First-principles data

- Mo-Co-Al compound MoCoAl2 in P4/mmm: HISS (remark: not the ground state; doubtful) mean density of states in a window of roughly ±0.2 eV centred on E_F 0.506 states/eV per atom, average Fermi velocity 4.424 10⁵ m/s
- L12 Pt3In in Pm-3m: HISS (remark: without LO-TO splitting) ω_max(Γ) 191 cm^-1
- Al3B2As5 in I-4m2: DFT-r2SCAN lattice parameter a 3.727 Å, lattice parameter c 27.32 Å, ρ 4.176 g/cm³, mean nearest-neighbor separation 2.291 Å
- SrPt3Ga2 in P6/mmm: HISS bulk modulus B_0 144 GPa
- RbNaGe2H6 in Pm: TASK directionally averaged hole effective mass (harmonic mean) 1.183 m₀
- Hf2Br5Cl in Amm2: r2SCAN+D3(BJ) calculated VBM–CBM gap 0.22 eV
- bismuth(III) telluride (Bi2Te3) in I41md: DFT-r2SCAN (remark: doubtful: it relaxed to a cell whose proportions differ from the given one's by over 8%) volume 42.1 A^3/atom; vs observed: Bi2Te3 (R-3m): volume 33.87 Å³/atom (diffraction)
- HfNbSi2C4 in P3m1: MACE-MPA-0 (machine-learned potential) (remark: without LO-TO splitting) ω_max(Γ) 678 cm^-1
- titanium tungsten nitride (TiWN2) in I41/amd: r2SCAN+rVV10 mean density of states in a window of roughly ±0.2 eV centred on E_F 0.531 states/eV per atom
- Sr-Pd-Zn compound SrPdZn4 in F-43m: WC calculated VBM–CBM gap 0.00 eV
- LiBiSSe in R3m: evGW@r2SCAN calculated lowest direct band-gap energy E_dir 2.006 eV
- Ta-W-Al compound Ta2WAl9 in Fmmm: optB88-vdW mean density of states in a window of roughly ±0.4 eV centred on E_F 0.339 states/eV per atom
- K2CaMg2Te4 in C2/m: DFT-PBEsol volume 33.6 A^3/atom
- LiBeSb in P4/nmm: PBEsol+SOC mean density of states in a window of roughly ±0.2 eV centred on E_F 0.273 states/eV per atom
- scandium ruthenium cobalt carbide (ScRuCo2C) in P4/mmm, +2% (001) biaxial strain: DFT-r2SCAN volume 12.2 A^3/atom
- LaMn2AlGaGe in P4mm: DFT-PBEsol ρ 6.474 g/cm³, mean nearest-neighbor separation 2.461 Å, lattice parameter a 4.232 Å, lattice parameter c 5.988 Å, ⟨d_NN⟩ (Ge site, 4-fold coordination) 2.247 Å
- In7Sn2 in P-31m, -0.8% biaxial strain in the (11-20) plane: HSE12s (remark: doubtful) mean density of states in a window of roughly ±0.2 eV centred on E_F 0.417 states/eV per atom
- InGa5P3Bi3 in P3m1: MACE-MPA-0 (machine-learned potential) (remark: without LO-TO splitting) ω_max(Γ) 318 cm^-1
- Rh4NiIrAl6 in I4/mmm: r2SCAN-L heat of formation -0.97 eV per atom
- MgSn2S3 in P-3m1: SCAN (remark: doubtful: it includes the strain energy of another functional's geometry) heat of formation -0.76 eV per atom
- sodium nickel oxide (Na2NiO2) in R-3m, in the Ag2NiO2 lattice: DFT-PBEsol mean density of states in a window of roughly ±0.2 eV centred on E_F 0.537 states/eV per atom, degree of spin polarisation around E_F 84.76 %, maximum spin magnetic moment on a single atom 0.899 μB
- Sc4SSe3Te2 in R3m, in the In4SSe3Te2 lattice: DFT-r2SCAN calculated lowest direct band-gap energy E_dir 1.500 eV
- spinel MnV2O4, in the ZnV2O4 lattice: DFT-r2SCAN (remark: doubtful: the run may have ended in a false, metastable or unconverged electronic or spin state; without LO-TO splitting) ω_max(Γ) 685 cm^-1
- lithium aluminum ditelluride (LiAlTe2) in P-3m1: DFT-PBEsol electron effective mass 0.26 m₀